Calculated properties

Crystal; Space group; System; expt.; Method; Remark; Result
Mn-Ir compound Mn₂Ir; Cmcm, No. 63; (021) facet; -; r2SCAN; -; work function 3.74 eV
RbNiO2; I-42d; (101) surface; -; r2SCAN; -; surface energy 0.58 J/m²
Tb₃Cr₃Te₄ (terbium chromium telluride); R3̄m, No. 166; -; -; r2SCAN; 4f levels left out; calculated band gap 0.00 eV
PdNbO₄ (palladium niobium oxide); P2₁/c, No. 14; -; -; r2SCAN; -; calculated band gap 0.58 eV
Mg2WSe4; P21/c; -; -; r2SCAN+rVV10; -; formation energy -1.02 eV per atom
epsilon-Bi₂O₃; Pccn, No. 56; nonmagnetic calculation; Bi2O3 (Pccn): volume = 17.62 Å³/atom (293 K, diffraction); r2SCAN+rVV10; -; volume 17.3 Å³ per atom
Pd5Se; C2/m; (10-1) surface; -; r2SCAN; -; surface energy 0.98 J/m²
FeIn2SiSe6; C2; -; -; r2SCAN+rVV10; -; volume 26.5 Å³ per atom
Bi1 Ga3 Ge1 Li1 Sb1; R3m, No. 160; -; -; r2SCAN+D4; -; bulk modulus 53 GPa
Ni₂Sc₂O₅ (nickel scandium oxide); P3̄, No. 147; -; -; r2SCAN+U; -; magnetic moment 0.00 μB per atom
ramsdellite MnO2; Pnma; -; formation enthalpy = -520.1 kJ/mol (orthorhombic, 298 K); r2SCAN; -; formation energy -2.00 eV per atom
RuSe₂ (ruthenium selenide); P2₁/m, No. 11; nonmagnetic calculation; RuSe2 (Pa-3): formation enthalpy = -175.3 kJ/mol (298.15 K, weighted average of second- and third-law evaluations, selenium vapour pressure); r2SCAN+rVV10; -; formation energy -0.41 eV per atom
Cu₂NiCl₆ (copper nickel chloride); C2/m, No. 12; -; -; r2SCAN+U; -; "gain of a spin spiral over the lowest collinear order 1.8 meV per magnetic atom; period of the spin spiral 18 Å; angle from collinear of the spiral's nearest spins that turn 67 °; twist of the spin spiral 200 ° per nm"
MnVO₃ (manganese vanadium oxide); Cmcm, No. 63; -; -; r2SCAN+U; -; magnetic moment 1.20 μB per atom
MgBe₈P₆ (magnesium beryllium phosphide); P2/c, No. 13; -; -; diffusion Monte Carlo on cohesion (with LDA's fixed nodes, against r2SCAN); -; correction by diffusion Monte Carlo to the cohesive energy -0.30 eV per atom
WFeSi (tungsten iron silicide); F4̄3m, No. 216; -; -; PBEsol; -; "shear modulus 130 GPa; Young's modulus 333 GPa"